{"formula": "tetragonal BaMoO₄", "case": "+3% [100] uniaxial strain", "xc": "HSE", "calculated energy band gap [eV]": 5.65, "measured": "unstrained BaMoO4 (I41/a): band gap = 4.43 eV (Urbach fit of absorption edge)"}
{"formula": "HfIrPd", "sg": "No. 63", "xc": "r²SCAN", "formation energy per atom [eV atom⁻¹]": -0.79}